DFT results

Crystal  Space group  Case  expt.  Theory  Remark  Result
HfZr2AlC4  Pmmm  Nb substituting for Zr, 25% Nb  -  r2SCAN  -  a 3.240 Å; cell length b 4.587 Å; c 6.443 Å; mean dopant–neighbour distance over the 6 closest atoms 2.239 Å; volume change per atom -2.558 %
BiTeI  P3m1  sheet, 1 layer  bulk BiTeI (trigonal polar layered, P3m1): band gap 0.36 eV (optical spectroscopy)  HSE06@PBE  -  calculated E_gap 2.11 eV
SnPtTeSSe2  -  neutral Sn-on-Te antisite in a sheet, 36-atom cell  -  PBEsol  doubtful  ionization potential (IP) 4.98 eV
GaBSb2  P3m1  neutral Ga vacancy (site 2 of 2), 32-atom cell  -  PBE  -  electronic DOS in a window of about ±0.4 eV centered on the Fermi energy 0.158 states/eV per atom
HfWC  No. 156  (11-20) slab, 6.2 Å film  -  PBE  -  electronic DOS in a window of about ±0.2 eV centered on the Fermi energy 0.633 states/eV per atom
ordered Hf0.25Zr0.5Ti0.25O2  No. 6  neutral missing O atom (site 4 of 8), 24-atom cell  -  PBE  -  average outward relaxation of the first-neighbor shell around the defect 0.031 Å; displacement d_max of the most displaced host atom 0.136 Å
In2GaN3  No. 36  (100) slab, 15.6 Å film  -  PBE  -  electron affinity χ 4.75 eV
TlInBi2  No. 51  (100) slab, 9.7 Å film  -  r2SCAN  doubtful: it includes the strain energy of another functional's geometry  surface formation energy 0.23 J m⁻²
Mo8MnCoPt2Ni4  No. 139  -  -  PBEsol  -  formation energy per atom -0.09 eV/atom
Sn2Ge3CSi4  No. 8  -  -  r2SCAN  -  crystal density 4.547 g/cm³; mean nearest-neighbor separation 2.284 Å; a 20.47 Å; cell length b 3.855 Å; c 5.572 Å; conventional unit cell angle β 105.7 °
SrNi2As2  I4/mmm  (101) surface, 11.6 Å film  -  rVV10  -  electronic DOS in a window of about ±0.2 eV centered on the Fermi energy 0.666 states/eV per atom
TiMo3C2N2  No. 164  -  -  r2SCAN  -  electronic DOS in a window of about ±0.2 eV centered on the Fermi energy 0.311 states/eV per atom
SrCl2  Pnnm  (100) surface, 6.6 Å film  -  PBEsol  -  ionization potential (IP) 7.54 eV
CdZnSnO4  Imma  -  -  PBEsol  -  crystal density 6.774 g/cm³; mean nearest-neighbor separation 2.033 Å; a 6.247 Å; cell length b 6.386 Å; c 8.861 Å; avg. distance from Cd to its 6 NNs 2.258 Å
BiCuSeO  No. 129  (100) slab, 7.9 Å film  bulk BiCuSeO (ZrCuSiAs type, P4/nmm): band gap 0.8 eV  HSEsol  -  calculated E_gap 1.19 eV
CaCu2Si2  No. 139  (100) slab, 4.1 Å film  -  r2SCAN  -  E_vac − E_F 3.82 eV
MnFeNi2  No. 119  (100) slab, 3.6 Å film  -  PBE  -  mean nearest-neighbor separation 2.392 Å; geometric slab thickness excluding atomic radii 2.550 Å; min. internuclear distance 2.364 Å
Ca2SnHfO6  No. 99  -  -  PBE  doubtful  harmonic average of the effective mass of holes over crystal directions 1.661 m0
MnFeO2  No. 141  (001) slab, 6.7 Å film  -  PBE  -  mean nearest-neighbor separation 2.153 Å; geometric slab thickness excluding atomic radii 4.562 Å; min. internuclear distance 2.126 Å
In3P2As  No. 156  neutral missing P atom (site 2 of 2), 24-atom cell  -  PBEsol  doubtful: the moment doesn't fit the electron count, so bands are partly filled on this k-mesh  total magnetic moment per cell 0.756 Bohr magnetons; largest on-site spin moment 0.035 Bohr magnetons
Hf2N2ClBr  R3m  -  -  LDA  -  bulk modulus B_0 63 GPa
PdTe2  No. 205  neutral missing Te atom, 24-atom cell  -  r2SCAN  -  calculated energy gap between occupied and unoccupied states 0.000 eV
LaCuSbO  No. 129  (100) slab, 8.2 Å film  -  PBE+D3(BJ)  -  E_vac − E_F 2.90 eV
Tl2As2TiS6  No. 147  (10-10) slab, 17.2 Å film  -  PW91  -  ionization potential (IP) 5.37 eV